Computed values

Experiment gives RuGe (P213) a = 4.85 Å (cubic).
Q: What does revTPSS give for B20 RuGe?
A: The lattice constant a is 4.821 Å.

Experiment gives MoI2 (Cmce) a = 15.803, b = 12.562, c = 12.562 Å (diffraction, on the paper's own axes).
Q: What does optB88-vdW give for molybdenum iodide (MoI2) (Cmce)?
A: The lattice constant a is 15.848 Å, the cell parameter along the b axis is 12.682 Å and the lattice parameter c is 12.676 Å.

Experimentally, CoAs3 (Im-3) has a = 8.206 Å (skutterudite, 298 K).
Task: estimate the r2SCAN result for skutterudite CoAs3.
Answer: lattice constant a 8.201 Å

Measurements on BaTiO3 (P4mm) find a = 3.992, c = 4.036 Å (tetragonal perovskite, 298 K).
Q: What does r2SCAN0 give for tetragonal BaTiO3 (P4mm)?
A: The lattice constant a is 3.946 Å and the lattice parameter c is 4.090 Å.

In experiments on La3CuGeSe7 (P63), a = 10.725 Å (hexagonal).
Q: What does PBE give for La3CuGeSe7 (P63)?
A: The lattice constant a is 10.805 Å and the lattice parameter c is 6.211 Å.

In the lab, Nd10OSe14 (I41/acd) shows a = 15.598, c = 20.629 Å (293 K, diffraction).
Task: estimate the SCAN result for Nd10OSe14 (I41/acd).
Answer: lattice constant a 15.690 Å and lattice parameter c 20.771 Å

When K3B6O10Br (R3m) is measured, a = 10.115, c = 8.859 Å (single crystal).
Task: estimate the revPBE+D3 result for K3B6O10Br (R3m).
Answer: lattice constant a 10.197 Å and lattice parameter c 8.861 Å

Measurements on Hg3AsS4Br (P63mc) find a = 7.43, c = 9.364 Å (hexagonal).
Task: estimate the BEEF-vdW result for Hg3AsS4Br (P63mc).
Answer: lattice constant a 7.650 Å and lattice parameter c 10.135 Å

Experiment gives Na3Sn2ClF6 (R-3c) a = 5.741, c = 43.503 Å (296 K, X-ray diffraction).
Q: What does HSEsol give for Na3Sn2ClF6 (R-3c)?
A: The lattice constant a is 5.687 Å and the lattice parameter c is 42.913 Å.

Experiment gives Sr2CdGe2OS6 (P-421m) a = 9.608 Å (tetragonal).
Q: What does PBEsol give for melilite-type Sr2CdGe2OS6?
A: The lattice constant a is 9.594 Å and the lattice parameter c is 6.145 Å.

Experiment gives Cd4As2I3 (Pa-3) a = 12.993 Å (diffraction).
Q: What does PBE0 give for Cd4As2I3 (Pa-3)?
A: The lattice constant a is 13.172 Å.

In experiments on Ta4AlC3 (P63/mmc), a = 3.112, c = 24.111 Å (293 K, diffraction).
Q: What does optB86b-vdW give for Ta4AlC3 (P63/mmc)?
A: The lattice constant a is 3.089 Å and the lattice parameter c is 24.627 Å.

In experiments on GdScO3 (Pnma), a = 5.745, b = 7.931, c = 5.481 Å (orthorhombic perovskite, Pnma setting, powder X-ray diffraction, on the paper's own axes).
Task: estimate the PBE result for orthorhombic GdScO3.
Answer: lattice constant a 5.775 Å, cell parameter along the b axis 8.016 Å and lattice parameter c 5.512 Å

Q: What does LAK give for ZnSO4·7H2O (P212121)?
A: The lattice constant a is 6.726 Å, the cell parameter along the b axis is 11.793 Å and the lattice parameter c is 11.944 Å.

Experiment gives Nb2AlC (P63/mmc) a = 3.106 Å (powder, X-ray diffraction).
Q: What does vdW-DF3-opt2 give for 211 MAX phase Nb2AlC?
A: The lattice constant a is 3.105 Å and the lattice parameter c is 13.875 Å.

Measurements on Rb (Im-3m) find a = 5.63 Å (bcc).
Task: estimate the vdW-DF2 result for Rb (Im-3m).
Answer: lattice constant a 5.542 Å